Relaxed structures from a DFT study of Be on Ge's site in GeO2 (P3121)

They can include metastable forms and reference structures, such as a clean host or a free molecule. Learned potentials proposed many of the starting structures, and made any amorphous part.

A periodic cell (BeGe23O48, net moment 2 μB), relaxed in HSE06 with forces of up to 0.27 eV/Å left:
72
Lattice="-4.9875 -8.6387 0 -9.9751 0 0 0 0 -11.3487" pbc="T T T"
Ge -13.553 -6.256 -11.344
Ge -8.618 -6.252 -11.343
Ge -6.098 -1.987 -11.314
Ge -1.109 -1.918 -11.33
O -9.23 -4.718 -10.824
O -4.181 -4.748 -10.761
O -1.724 -0.377 -10.813
O -6.76 -0.422 -10.715
O -8.769 -7.349 -9.998
O -6.244 -3.062 -9.971
O -11.245 -2.997 -9.984
O -13.63 -7.415 -9.949
Ge -7.738 -8.638 -9.455
Ge -10.213 -4.289 -9.441
Ge -5.216 -4.344 -9.41
Be -7.782 -0.12 -9.336
O -11.273 -5.579 -8.969
O -8.712 -1.267 -8.99
O -3.76 -1.319 -8.951
O -6.223 -5.672 -8.944
O -11.764 -8.209 -8.319
O -6.774 -8.234 -8.065
O -9.226 -3.881 -8.079
O -4.244 -3.905 -8.044
Ge -11.148 -6.743 -7.67
Ge -3.621 -2.357 -7.553
Ge -8.61 -2.296 -7.644
Ge -6.141 -6.708 -7.539
O -9.503 -6.935 -7.103
O -4.503 -6.927 -7.027
O -6.989 -2.62 -7.046
O -1.985 -2.596 -7.038
O -11.962 -6.109 -6.252
O -7.017 -6.042 -6.198
O -9.45 -1.705 -6.213
O -4.487 -1.708 -6.194
Ge -13.585 -6.285 -5.678
Ge -8.672 -6.286 -5.72
Ge -6.133 -1.972 -5.692
Ge -11.077 -1.937 -5.687
O -9.249 -4.744 -5.172
O -6.719 -0.419 -5.162
O -1.735 -0.404 -5.154
O -4.19 -4.738 -5.133
O -13.714 -7.331 -4.288
O -8.775 -7.346 -4.334
O -11.227 -2.995 -4.304
O -6.229 -3.023 -4.299
Ge -7.728 -8.624 -3.799
Ge -10.213 -4.308 -3.798
Ge -5.192 -4.312 -3.776
Ge -7.705 -0.006 -3.794
O -11.241 -5.611 -3.276
O -8.728 -1.31 -3.28
O -3.76 -1.284 -3.252
O -6.192 -5.629 -3.24
O -11.726 -8.22 -2.399
O -6.747 -8.209 -2.414
O -9.219 -3.901 -2.42
O -4.233 -3.882 -2.38
Ge -11.082 -6.682 -1.918
Ge -6.119 -6.69 -1.866
Ge -8.622 -2.358 -1.899
Ge -3.608 -2.339 -1.88
O -9.45 -6.908 -1.381
O -1.973 -2.564 -1.355
O -4.5 -6.991 -1.266
O -6.979 -2.549 -1.347
O -11.937 -6.03 -0.539
O -6.976 -6.011 -0.514
O -9.459 -1.675 -0.541
O -4.477 -1.7 -0.499

A periodic cell (BeGe23O48, charge -1, net moment 1 μB), relaxed in HSE06 with forces of up to 0.20 eV/Å left:
72
Lattice="-4.9875 -8.6387 0 -9.9751 0 0 0 0 -11.3487" pbc="T T T"
Ge -13.585 -6.37 -11.26
Ge -8.607 -6.266 -11.346
Ge -6.193 -1.85 -11.264
O -4.227 -4.77 -10.858
O -9.219 -4.721 -10.844
O -6.858 -0.38 -10.758
O -1.781 -0.406 -10.833
O -8.731 -7.306 -9.951
O -11.256 -3.021 -9.995
O -6.239 -3.026 -9.965
O -13.751 -7.4 -9.935
Be -7.995 -0.103 -9.716
Ge -10.189 -4.283 -9.461
Ge -5.202 -4.325 -9.5
Ge -7.719 -8.624 -9.441
O -8.76 -1.213 -8.97
O -11.202 -5.601 -8.94
O -6.235 -5.611 -8.933
O -3.763 -1.271 -8.902
O -11.678 -8.245 -8.112
O -6.732 -8.218 -8.067
O -9.218 -3.857 -8.093
O -4.206 -3.913 -8.117
Ge -8.594 -2.266 -7.671
Ge -11.069 -6.652 -7.576
Ge -6.066 -6.689 -7.587
Ge -3.619 -2.38 -7.565
O -9.431 -6.893 -7.053
O -6.98 -2.603 -7.07
O -4.446 -6.93 -7.023
O -1.976 -2.607 -7.049
O -11.946 -6.064 -6.195
O -6.92 -6.047 -6.199
O -4.477 -1.764 -6.179
O -9.434 -1.728 -6.209
Ge -13.589 -6.271 -5.654
Ge -8.558 -6.269 -5.677
Ge -11.062 -1.967 -5.692
Ge -6.136 -1.975 -5.702
O -6.731 -0.425 -5.175
O -9.194 -4.749 -5.14
O -4.216 -4.733 -5.125
O -1.737 -0.45 -5.141
O -13.708 -7.341 -4.289
O -8.711 -7.347 -4.319
O -11.219 -3.044 -4.326
O -6.275 -3.037 -4.322
Ge -10.199 -4.335 -3.777
Ge -5.238 -4.315 -3.77
Ge -7.7 -0.015 -3.784
Ge -2.722 -0.018 -3.772
O -11.212 -5.646 -3.26
O -6.236 -5.64 -3.259
O -8.721 -1.317 -3.267
O -3.782 -1.281 -3.234
O -11.68 -8.241 -2.43
O -6.713 -8.23 -2.411
O -9.222 -3.903 -2.405
O -4.275 -3.871 -2.399
Ge -11.114 -6.698 -1.864
Ge -6.078 -6.7 -1.875
Ge -8.596 -2.368 -1.876
Ge -3.693 -2.334 -1.84
O -9.463 -6.925 -1.361
O -4.445 -6.923 -1.374
O -2.039 -2.575 -1.362
O -6.979 -2.595 -1.319
O -9.507 -1.705 -0.554
O -6.967 -6.054 -0.521
O -11.974 -6.027 -0.527
O -4.534 -1.673 -0.48
Ge -1.153 -1.94 -0.005

A periodic cell (BeGe23O48, atomic moments summing to 1.7 μB), relaxed in r2SCAN with forces of up to 0.22 eV/Å left:
72
Lattice="-4.9875 -8.6387 0 -9.9751 0 0 0 0 -11.3487" pbc="T T T"
Ge -8.6 -6.231 -11.337
Ge -6.1 -1.867 -11.253
Ge -1.126 -1.904 -11.347
O -9.227 -4.661 -10.857
O -4.203 -4.703 -10.807
O -1.75 -0.334 -10.849
O -6.73 -0.314 -10.669
O -11.309 -2.977 -9.962
O -13.686 -7.371 -9.913
O -8.8 -7.301 -9.944
O -6.295 -3.017 -9.929
Ge -10.241 -4.28 -9.455
Ge -2.779 -0.001 -9.451
Ge -5.254 -4.332 -9.427
Be -7.796 -0.122 -9.442
O -6.28 -5.686 -8.975
O -11.3 -5.621 -9.009
O -8.75 -1.256 -9.023
O -3.809 -1.341 -8.96
O -11.721 -8.298 -8.312
O -9.25 -3.906 -8.053
O -6.764 -8.29 -8.04
O -4.235 -3.969 -8.034
Ge -11.097 -6.76 -7.677
Ge -8.605 -2.298 -7.651
Ge -6.127 -6.727 -7.553
Ge -3.606 -2.394 -7.551
O -9.43 -6.964 -7.132
O -4.453 -6.949 -7.071
O -6.954 -2.641 -7.087
O -1.937 -2.636 -7.06
O -11.908 -6.14 -6.231
O -6.959 -6.023 -6.166
O -9.408 -1.655 -6.192
O -4.445 -1.716 -6.155
Ge -13.574 -6.272 -5.687
Ge -8.643 -6.266 -5.708
Ge -6.125 -1.974 -5.69
Ge -11.065 -1.913 -5.685
O -9.252 -4.694 -5.21
O -4.172 -4.689 -5.164
O -6.725 -0.389 -5.201
O -1.768 -0.362 -5.188
O -13.75 -7.308 -4.266
O -8.822 -7.32 -4.296
O -11.239 -2.951 -4.261
O -6.288 -3.034 -4.28
Ge -10.207 -4.291 -3.784
Ge -5.213 -4.333 -3.778
Ge -7.724 -0.009 -3.796
Ge -2.786 -0.006 -3.792
O -6.221 -5.693 -3.294
O -11.264 -5.614 -3.294
O -8.764 -1.333 -3.298
O -3.834 -1.323 -3.274
O -11.713 -8.26 -2.384
O -6.768 -8.281 -2.38
O -9.168 -3.949 -2.391
O -4.259 -3.945 -2.341
Ge -11.068 -6.694 -1.914
Ge -6.114 -6.732 -1.874
Ge -8.586 -2.367 -1.875
Ge -3.638 -2.365 -1.859
O -9.407 -6.934 -1.397
O -1.957 -2.6 -1.396
O -4.466 -7.042 -1.297
O -6.918 -2.509 -1.339
O -11.908 -5.996 -0.519
O -6.93 -5.991 -0.496
O -9.44 -1.661 -0.508
O -4.43 -1.671 -0.439
Ge -13.557 -6.244 -0.001

A periodic cell (BeGe23O48, charge +3, net moment 1 μB), relaxed in DD-RSH-CAM with forces of up to 0.43 eV/Å left:
72
Lattice="-4.9875 -8.6387 0 -9.9751 0 0 0 0 -11.3487" pbc="T T T"
Ge -8.825 -6.352 -11.31
Ge -11.111 -2.041 -11.288
O -4.187 -4.536 -10.829
O -1.76 -0.507 -10.796
O -9.4 -4.871 -10.724
O -6.116 -0.347 -10.728
O -8.542 -0.179 -10.137
O -8.936 -7.576 -10.018
O -6.329 -3.024 -10.05
O -11.199 -2.999 -9.873
Ge -7.638 -8.633 -9.45
Ge -5.281 -4.281 -9.515
Be -10.211 -8.628 -9.353
Ge -10.287 -4.354 -9.339
O -13.73 -8.244 -9.142
O -6.17 -5.652 -9.021
O -3.928 -1.085 -8.897
O -11.321 -5.569 -8.767
O -11.173 -8.302 -8.282
O -6.762 -8.121 -8.097
O -9.112 -3.964 -8.133
O -4.397 -3.761 -8.146
Ge -11.092 -6.787 -7.558
Ge -6.089 -6.612 -7.593
Ge -3.805 -2.275 -7.578
O -2.171 -2.449 -7.107
O -4.502 -6.822 -7.036
O -9.428 -6.743 -7.048
Ge -8.723 -3.27 -6.654
O -7.069 -2.941 -6.576
O -11.974 -6.262 -6.179
O -6.95 -5.967 -6.238
O -9.635 -1.932 -6.154
O -4.618 -1.669 -6.208
Ge -13.597 -6.326 -5.659
Ge -8.538 -6.286 -5.703
Ge -1.32 -1.951 -5.702
Ge -6.127 -1.995 -5.48
O -9.126 -4.579 -5.328
O -6.824 -0.502 -5.063
O -1.812 -0.419 -5.145
O -4.178 -4.813 -5.015
O -11.372 -3.112 -4.415
O -13.812 -7.37 -4.312
O -8.676 -7.253 -4.299
O -5.979 -2.942 -4.04
Ge -10.228 -4.26 -3.888
Ge -7.748 -8.621 -3.789
Ge -7.833 -0.011 -3.766
Ge -5.211 -4.422 -3.722
O -11.006 -5.73 -3.535
O -3.692 -1.355 -3.284
O -6.362 -5.538 -3.15
O -8.829 -1.305 -3.249
O -9.231 -3.881 -2.557
O -6.809 -8.206 -2.415
O -11.878 -8.135 -2.421
O -4.15 -4.039 -2.247
Ge -11.15 -6.634 -2.071
Ge -8.689 -2.373 -1.923
Ge -3.575 -2.332 -1.895
Ge -6.319 -6.677 -1.845
O -7.063 -2.497 -1.38
O -9.668 -6.987 -1.304
O -4.67 -6.681 -1.346
O -2.028 -2.667 -1.282
O -12.082 -5.667 -0.977
Ge -3.757 -5.323 -0.904
O -4.524 -1.789 -0.595
O -7.2 -6.171 -0.462
O -9.531 -1.865 -0.534
Ge -6.134 -2.018 -0.056

A periodic cell (BeGe23O48, net moment 2 μB), relaxed in DD-RSH-CAM with forces of up to 0.33 eV/Å left:
72
Lattice="-4.9875 -8.6387 0 -9.9751 0 0 0 0 -11.3487" pbc="T T T"
Ge -8.626 -6.288 -11.334
Ge -6.161 -1.873 -11.285
O -9.237 -4.775 -10.815
O -1.758 -0.438 -10.8
O -4.17 -4.813 -10.731
O -6.742 -0.418 -10.684
O -13.679 -7.449 -10.037
O -8.707 -7.342 -9.979
O -6.214 -3.073 -10.035
O -11.217 -3.021 -10.034
Ge -10.18 -4.26 -9.474
Be -7.679 -0.181 -9.527
Ge -2.727 -0.001 -9.45
Ge -5.214 -4.31 -9.449
O -6.186 -5.622 -8.922
O -11.191 -5.547 -8.915
O -3.723 -1.274 -8.885
O -8.63 -1.168 -8.89
O -11.733 -8.105 -8.265
O -6.745 -8.181 -8.107
O -4.24 -3.858 -8.106
O -9.227 -3.804 -8.133
Ge -6.123 -6.681 -7.574
Ge -11.089 -6.576 -7.564
Ge -8.598 -2.268 -7.632
Ge -3.63 -2.355 -7.55
O -9.508 -6.892 -7.018
O -4.512 -6.886 -7.021
O -7.019 -2.611 -7.01
O -2.026 -2.6 -7.003
O -12.019 -6.103 -6.223
O -7.002 -6.07 -6.229
O -4.526 -1.754 -6.212
O -9.489 -1.738 -6.239
Ge -8.602 -6.298 -5.667
Ge -3.659 -6.292 -5.658
Ge -11.083 -1.978 -5.686
Ge -6.139 -2.002 -5.68
O -6.742 -0.479 -5.155
O -9.224 -4.802 -5.126
O -4.225 -4.782 -5.09
O -1.749 -0.487 -5.121
O -13.694 -7.373 -4.33
O -8.701 -7.384 -4.344
O -6.219 -3.057 -4.322
O -11.171 -3.045 -4.339
Ge -10.169 -4.312 -3.775
Ge -5.214 -4.322 -3.757
Ge -7.697 -0.018 -3.802
Ge -2.729 -0.037 -3.787
O -11.168 -5.594 -3.229
O -6.191 -5.63 -3.228
O -8.696 -1.285 -3.24
O -3.75 -1.293 -3.228
O -11.702 -8.18 -2.474
O -6.754 -8.202 -2.441
O -9.182 -3.853 -2.447
O -4.267 -3.859 -2.402
Ge -11.088 -6.688 -1.909
Ge -6.154 -6.7 -1.887
Ge -8.6 -2.338 -1.881
Ge -3.677 -2.337 -1.86
O -4.552 -6.958 -1.3
O -9.496 -6.916 -1.328
O -2.057 -2.563 -1.343
O -7.005 -2.524 -1.307
O -11.997 -6.057 -0.588
O -9.537 -1.717 -0.584
O -7.02 -6.069 -0.548
O -4.537 -1.721 -0.518
Ge -13.592 -6.271 -0.051
Ge -1.158 -1.943 -0.02

A periodic cell (BeGe23O48, charge -1, net moment 1 μB), relaxed in DD-RSH-CAM with forces of up to 0.40 eV/Å left:
72
Lattice="-4.9875 -8.6387 0 -9.9751 0 0 0 0 -11.3487" pbc="T T T"
Ge -13.586 -6.395 -11.252
Ge -8.614 -6.286 -11.346
Ge -6.187 -1.853 -11.259
O -9.209 -4.773 -10.804
O -4.227 -4.828 -10.823
O -1.78 -0.462 -10.809
O -6.787 -0.402 -10.702
O -8.695 -7.343 -9.992
O -6.199 -3.055 -10.01
O -11.207 -3.041 -10.03
O -13.665 -7.415 -9.938
Be -7.867 -0.068 -9.656
Ge -7.706 -8.637 -9.453
Ge -10.165 -4.277 -9.464
Ge -5.187 -4.326 -9.504
O -8.671 -1.201 -8.962
O -11.163 -5.565 -8.912
O -6.195 -5.591 -8.91
O -3.722 -1.258 -8.868
O -11.751 -8.173 -8.169
O -6.737 -8.178 -8.113
O -4.211 -3.871 -8.149
O -9.224 -3.807 -8.12
Ge -8.599 -2.247 -7.676
Ge -6.098 -6.677 -7.595
Ge -11.111 -6.618 -7.578
Ge -3.634 -2.372 -7.562
O -9.521 -6.914 -7.014
O -4.519 -6.909 -6.979
O -7.033 -2.598 -7.019
O -2.03 -2.598 -7
O -7.005 -6.075 -6.254
O -9.487 -1.726 -6.265
O -12.021 -6.075 -6.238
O -4.531 -1.788 -6.217
Ge -8.6 -6.307 -5.687
Ge -11.072 -1.974 -5.695
Ge -6.152 -2 -5.692
Ge -3.647 -6.283 -5.65
O -9.227 -4.817 -5.13
O -4.225 -4.775 -5.086
O -6.724 -0.476 -5.139
O -1.741 -0.49 -5.114
O -8.679 -7.381 -4.352
O -13.668 -7.364 -4.321
O -6.241 -3.066 -4.342
O -11.15 -3.044 -4.348
Ge -10.169 -4.327 -3.779
Ge -5.224 -4.316 -3.758
Ge -7.676 -0.007 -3.785
Ge -2.705 -0.022 -3.772
O -11.178 -5.589 -3.214
O -6.182 -5.63 -3.222
O -8.675 -1.281 -3.235
O -3.733 -1.269 -3.206
O -11.67 -8.175 -2.473
O -9.169 -3.857 -2.465
O -6.718 -8.187 -2.44
O -4.281 -3.824 -2.421
Ge -11.122 -6.667 -1.866
Ge -6.084 -6.695 -1.866
Ge -8.591 -2.346 -1.884
Ge -3.694 -2.323 -1.839
O -9.504 -6.889 -1.335
O -4.492 -6.932 -1.315
O -2.074 -2.566 -1.331
O -7.006 -2.541 -1.291
O -7.008 -6.078 -0.554
O -12.018 -6.044 -0.562
O -9.547 -1.738 -0.6
O -4.559 -1.696 -0.51
Ge -1.156 -1.96 -0.013

A periodic cell (BeGe23O48, charge +2, atomic moments summing to 1.7 μB), relaxed in r2SCAN with forces of up to 0.16 eV/Å left:
72
Lattice="-4.9875 -8.6387 0 -9.9751 0 0 0 0 -11.3487" pbc="T T T"
Ge -8.641 -6.225 -11.327
Ge -11.087 -1.951 -11.295
Ge -6.154 -1.829 -11.342
O -9.309 -4.668 -10.877
O -1.75 -0.367 -10.86
O -6.768 -0.29 -10.858
O -4.06 -4.475 -10.818
O -6.311 -2.937 -9.962
O -8.794 -7.279 -9.926
O -11.246 -2.955 -9.85
Be -12.003 -8.582 -9.47
Ge -7.755 -8.618 -9.462
Ge -5.249 -4.26 -9.52
O -13.98 -8.511 -9.351
Ge -10.268 -4.355 -9.428
O -6.157 -5.717 -9.131
O -11.3 -5.694 -8.964
O -3.806 -1.321 -9.004
O -9.438 -0.964 -9.019
O -11.67 -8.333 -8.074
O -6.753 -8.232 -8.052
O -9.087 -4.096 -8.129
O -4.317 -3.938 -8.055
Ge -11.107 -6.781 -7.571
Ge -6.065 -6.663 -7.644
Ge -3.653 -2.378 -7.608
O -9.414 -6.975 -7.079
O -4.412 -6.892 -7.099
O -1.989 -2.639 -7.083
Ge -8.65 -3.287 -6.668
O -6.95 -2.93 -6.729
O -6.917 -5.913 -6.271
O -11.881 -6.012 -6.178
O -4.446 -1.643 -6.206
O -9.484 -1.856 -6.114
Ge -8.534 -6.326 -5.737
Ge -13.551 -6.244 -5.691
Ge -1.226 -1.923 -5.68
Ge -6.045 -1.929 -5.568
O -9.108 -4.585 -5.338
O -6.768 -0.383 -5.18
O -1.753 -0.322 -5.203
O -4.158 -4.667 -5.115
O -13.784 -7.283 -4.278
O -11.349 -3.021 -4.288
O -8.705 -7.223 -4.242
O -6.069 -2.869 -4.052
Ge -12.764 -8.631 -3.784
Ge -7.727 -8.623 -3.782
Ge -5.219 -4.364 -3.76
Ge -10.204 -4.257 -3.832
O -11.032 -5.764 -3.55
O -6.343 -5.616 -3.3
O -3.747 -1.368 -3.339
O -8.806 -1.327 -3.281
O -9.154 -3.952 -2.47
O -6.741 -8.293 -2.358
O -11.746 -8.235 -2.396
O -4.14 -4.019 -2.248
Ge -11.023 -6.685 -2.024
Ge -6.204 -6.692 -1.89
Ge -8.579 -2.38 -1.876
Ge -3.59 -2.271 -1.843
O -9.431 -6.978 -1.372
O -4.493 -6.758 -1.43
O -6.909 -2.608 -1.392
O -1.961 -2.666 -1.336
O -11.926 -5.663 -0.879
Ge -3.653 -5.315 -0.921
O -6.982 -5.952 -0.508
O -9.421 -1.756 -0.462
O -4.465 -1.613 -0.501

A periodic cell (BeGe23O48, atomic moments summing to 1.7 μB), relaxed in r2SCAN with forces of up to 0.50 eV/Å left:
72
Lattice="-4.9875 -8.6387 0 -9.9751 0 0 0 0 -11.3487" pbc="T T T"
Ge -8.602 -6.24 -11.339
Ge -6.13 -1.878 -11.277
O -9.242 -4.672 -10.869
O -1.755 -0.337 -10.857
O -4.174 -4.697 -10.791
O -6.792 -0.35 -10.702
O -13.725 -7.413 -9.966
O -8.793 -7.296 -9.938
O -11.279 -2.955 -9.944
O -6.308 -3.024 -9.942
Ge -10.237 -4.286 -9.455
Be -7.76 -0.124 -9.494
Ge -2.774 0 -9.453
Ge -5.252 -4.322 -9.431
O -6.269 -5.685 -8.984
O -11.303 -5.608 -8.987
O -3.806 -1.337 -8.958
O -8.708 -1.203 -8.953
O -11.76 -8.254 -8.29
O -9.214 -3.905 -8.077
O -6.756 -8.29 -8.045
O -4.25 -3.956 -8.026
Ge -11.118 -6.74 -7.638
Ge -6.113 -6.726 -7.565
Ge -8.574 -2.316 -7.628
Ge -3.606 -2.387 -7.549
O -9.444 -6.954 -7.116
O -4.43 -6.928 -7.092
O -6.922 -2.644 -7.076
O -1.932 -2.632 -7.073
O -11.915 -6.078 -6.199
O -6.944 -6.039 -6.17
O -9.397 -1.694 -6.178
O -4.428 -1.706 -6.143
Ge -8.628 -6.273 -5.704
Ge -3.612 -6.252 -5.682
Ge -6.109 -1.957 -5.678
Ge -11.064 -1.933 -5.685
O -9.231 -4.698 -5.203
O -4.225 -4.684 -5.165
O -6.747 -0.374 -5.223
O -1.75 -0.377 -5.184
O -13.764 -7.302 -4.269
O -8.797 -7.322 -4.29
O -11.257 -2.981 -4.274
O -6.286 -2.991 -4.253
Ge -10.215 -4.313 -3.791
Ge -5.24 -4.319 -3.764
Ge -7.736 -0.005 -3.805
Ge -2.766 -0.012 -3.789
O -6.257 -5.673 -3.284
O -11.256 -5.648 -3.305
O -8.775 -1.333 -3.307
O -3.817 -1.328 -3.272
O -11.72 -8.275 -2.392
O -6.745 -8.283 -2.38
O -9.202 -3.95 -2.387
O -4.268 -3.948 -2.335
Ge -11.067 -6.714 -1.913
Ge -6.113 -6.724 -1.873
Ge -8.596 -2.372 -1.891
Ge -3.648 -2.368 -1.853
O -9.403 -6.951 -1.398
O -1.967 -2.606 -1.389
O -6.929 -2.548 -1.36
O -4.448 -7.002 -1.328
O -11.892 -6.006 -0.517
O -6.927 -6.004 -0.484
O -9.434 -1.672 -0.504
O -4.451 -1.674 -0.441
Ge -13.545 -6.244 -0.001
Ge -1.125 -1.907 -0.003
